Calculated properties

RbAgBr<sub>3</sub> (I4/mmm, #139); HSEsol; volume 30.3 Å³ per atom
V2CAs (P63/mmc); PBE; volume 11.9 Å³ per atom
La2GaGe2 (Amm2); r2SCAN; volume 24.9 Å³ per atom
W<sub>6</sub>Ni<sub>8</sub>Be<sub>15</sub> (Fm-3m, #225); r2SCAN; volume 9.8 Å³ per atom
ZnNi<sub>2</sub>Co<sub>2</sub>O<sub>8</sub> (Imm2, #44); r²SCAN+U; volume 9.8 Å³ per atom
cesium hexabromobismuthate(III) (R-3c, #167); PBE; volume 48.4 Å³ per atom
NaU<sub>2</sub>Cl<sub>6</sub> (P-3, #147); r²SCAN+U; volume 24.6 Å³ per atom
La<sub>2</sub>Yb<sub>3</sub>Br<sub>12</sub> (P-3, #147); PBE; volume 30.1 Å³ per atom
C<sub>6</sub>O<sub>2</sub>N<sub>4</sub>S<sub>2</sub> (P-1, #2); r²SCAN+D4; volume 13.4 Å³ per atom
magnesium carbonate (P6<sub>3</sub>22, #182); r²SCAN0; volume 9.4 Å³ per atom; vs experiment: MgCO3 (R-3c): volume 9.30 Å³/atom (diffraction)
RbMn2CrO6 (C2/m); r2SCAN; volume 12.0 Å³ per atom
Cs<sub>4</sub>BaU<sub>3</sub>O<sub>12</sub> (I-4m2, #119); r2SCAN; volume 20.6 Å³ per atom
KYTa2O7 (I-4m2); HSE06; volume 13.7 Å³ per atom
Ti2Ta2VC5 (I4/mmm); r2SCAN; volume 10.4 Å³ per atom
LuCuFeO4 (Cm); r²SCAN+U; volume 12.0 Å³ per atom
K<sub>2</sub>AgSbS<sub>4</sub> (I-4, #82); r2SCAN; volume 28.4 Å³ per atom; vs experiment: K2AgSbS4 (Pnn2): volume 27.04 Å³/atom (diffraction)
tetragonal KZn4TlSb4 (I4, #79); r2SCAN; volume 26.4 Å³ per atom
SrGa<sub>3</sub>Si<sub>3</sub> (Pm-3n, #223); r2SCAN; volume 23.1 Å³ per atom
K<sub>2</sub>Cu<sub>3</sub>Te<sub>3</sub> (P4/nmm, #129); r2SCAN; volume 26.4 Å³ per atom
BiHgO<sub>2</sub>I (C2/c, #15); r²SCAN+rVV10; volume 22.6 Å³ per atom
LaRh<sub>2</sub>As<sub>2</sub> (P4/nmm, #129); r2SCAN; volume 18.6 Å³ per atom
Ba2CoF6 (I4/mmm); r²SCAN+U; volume 15.1 Å³ per atom
CsCo<sub>2</sub>ClF<sub>5</sub> (Ima2, #46); r2SCAN; volume 17.1 Å³ per atom
Cu4NbS4Cl (C2); r²SCAN+rVV10; volume 19.6 Å³ per atom
N<sub>2</sub>S<sub>3</sub>O<sub>2</sub> (C2/c, #15); r²SCAN+D4; volume 17.0 Å³ per atom
Cs<sub>4</sub>ZrSe<sub>4</sub> (P-42<sub>1</sub>c, #114), spin-restricted; PBE; volume 45.2 Å³ per atom
Ba2ScReO6 (Fm-3m); r2SCAN; volume 13.6 Å³ per atom
ScSb (Pm-3m); r2SCAN; volume 23.7 Å³ per atom; vs experiment: ScSb (Fm-3m): volume 25.14 Å³/atom (diffraction)
MnGaN<sub>2</sub> (Pna2<sub>1</sub>, #33); r2SCAN; volume 11.5 Å³ per atom
Mn4Ir4H (P4/mmm); r2SCAN; volume 12.4 Å³ per atom
LaTi<sub>2</sub>PtAl<sub>5</sub> (P4mm, #99); r2SCAN; volume 18.4 Å³ per atom
CrO<sub>2</sub>Cl<sub>2</sub> (Fmm2, #42); PBE; volume 33.0 Å³ per atom